Calculated properties

andradite garnet Ca₃Fe₂Si₃O₁₂ by HSE06+D3 (remark: in its own antiferromagnetic order) -> net moment 0.00 μB per atom
rock-salt CoO by r2SCAN -> energy of formation -1.09 eV per atom [experiment: formation enthalpy = -239.3 kJ/mol, or -1.24 eV/atom (cubic, 298 K)]
NaLuS2 in R-3m by rev-vdW-DF2 -> energy of formation -1.92 eV per atom
sphene (CaTiSiO₅) in C2/c, no. 15 by BLYP -> bulk modulus 116 GPa [experiment: bulk modulus = 131.4 GPa (titanite structure, A2/a, isothermal, high-pressure phase, fit to data above 3.6 GPa, K' fixed at 4, high-pressure X-ray diffraction)]
BaLa₂In₂S₇ in Pbam, no. 55, on the r2SCAN structure by HSE06 with spin-orbit coupling -> calculated least direct gap 2.23 eV
beta-tungsten oxide (W₁₀O₂₉) by MS2 -> volume 13.8 Å³ per atom [experiment: volume = 13.67 Å³/atom (diffraction)]
β-MnS in F4̄3m, no. 216 by rev-vdW-DF2 -> volume 20.0 Å³ per atom [experiment: volume = 21.95 Å³/atom (diffraction)]
AlB2-type TaB₂ in P6/mmm, no. 191 by BLYP -> isotropic shear modulus 159 GPa, isotropic Young's modulus 401 GPa, isotropic Poisson's ratio 0.259, elastic constant C11 545 GPa, elastic constant C12 131 GPa, elastic constant C13 207 GPa [experiment: shear modulus = 228 GPa (powder), Young's modulus = 551 GPa]
rock-salt PbSe in Fm-3m by PBEsol -> energy of formation -0.53 eV per atom [experiment: formation enthalpy = -24.6 kcal/mol (298 K)]
YSi2 in P6/mmm by PBEsol -> energy of formation -0.62 eV per atom
spinel CdCr₂S₄, on the r2SCAN structure by r2SCANh -> calculated band gap 2.02 eV [experiment: optical gap = 1.6 eV (spinel, 298 K)]
Ti2AlN in P63/mmc by OFR2 -> longitudinal speed of sound 8.78 km/s, transverse speed of sound 5.39 km/s, Debye temperature 755 K [experiment: longitudinal speed of sound = 8.553 km/s (polycrystal, resonant ultrasound spectroscopy), transverse speed of sound = 5.1 km/s (polycrystal, ultrasonic pulse echo), Debye temperature = 600 K (211 MAX phase, diffraction)]
TlCl in Pm3̄m, no. 221 by PBE0 -> bulk modulus 24 GPa [experiment: bulk modulus = 23.6 GPa]
GdSi in Pnma by PBE0 -> spin moment of Gd 7.20 μB
V₅Si₃ in I4/mcm, no. 140 by PBE -> lattice constant a 9.396 Å, lattice constant c 4.730 Å [experiment: a = 9.428, c = 4.756 Å (tetragonal, W5Si3 type, high-temperature phase)]
pyrite-type NiSe₂ in Pa3̄, no. 205 by PBE+U -> volume 19.6 Å³ per atom [experiment: volume = 17.65 Å³/atom (diffraction)]
AgI in F-43m by r2SCAN+rVV10 -> static permittivity 6.3 [experiment: static permittivity = 7 (zinc blende)]
K2Si2O5 in Cc by PET-OMat (a learned potential that was trained on PBE), at its own relaxed structure and not DFT's -> energy of formation -2.52 eV per atom [experiment: formation enthalpy = -2508.7 kJ/mol, or -2.889 eV/atom (monoclinic, 298 K)]
MnP-type NiSi by revPBE -> energy of formation -0.47 eV per atom [experiment: formation enthalpy = -86.3 kJ/mol]
tetragonal LiYF₄ by r2SCAN+D4 (remark: the highest of several in any direction) -> LO phonon at Γ 592 cm⁻¹
K₃Ta₂AsSe₁₁ in Cc, no. 9, on the r2SCAN+rVV10 structure by TASK -> calculated band gap 1.80 eV
Mo3Sb7 in Im-3m by r2SCAN+rVV10, corrected for spin-orbit coupling -> energy of formation -0.02 eV per atom
Ni3V2O8 in Cmce by rVV10 -> elastic constant C33 215 GPa, elastic constant C44 57.8 GPa, elastic constant C66 60.9 GPa
B₆P in R3̄m, no. 166 by r2SCAN+rVV10 -> longitudinal speed of sound 13.5 km/s, transverse speed of sound 8.82 km/s, Debye temperature 1399 K [experiment: Debye temperature = 1160 K (boron carbide type, from elastic constants, sound velocities)]
BaV₂O₅(SeO₃) in Pnma, no. 62 by r2SCAN -> calculated band gap 2.12 eV [experiment: band gap = 2.13 eV (powder, UV-vis diffuse reflectance)]
alpha-Na₂B₄O₇ by LDA -> volume 10.8 Å³ per atom [experiment: volume = 10.13 Å³/atom (diffraction)]
Mn2Mo3O8 in P63mc by HSE06 -> net moment 0.00 μB per atom
C14 YOs2 in P63/mmc by PBEsol -> lattice constant a 5.263 Å, lattice constant c 8.777 Å [experiment: a = 5.307, c = 8.79 Å (hexagonal Laves C14, MgZn2-type, 300 K, powder XRD)]
γ-CuI in F4̄3m, no. 216 by vdW-DF3-opt2 -> TO phonon at Γ 133 cm⁻¹ [experiment: zone-centre TO phonon = 16.5 meV]
InGaO₃ II by revTPSS -> volume 11.7 Å³ per atom [experiment: volume = 11.42 Å³/atom (diffraction)]
fcc Ag by HSE06+D3 -> bulk modulus 116 GPa [experiment: bulk modulus = 101 GPa]
tetragonal spinel Mn₃O₄ by PBE+U -> bulk modulus 118 GPa [experiment: bulk modulus = 137 GPa (hausmannite, powder, isothermal, K' assumed 4, diamond anvil cell XRD)]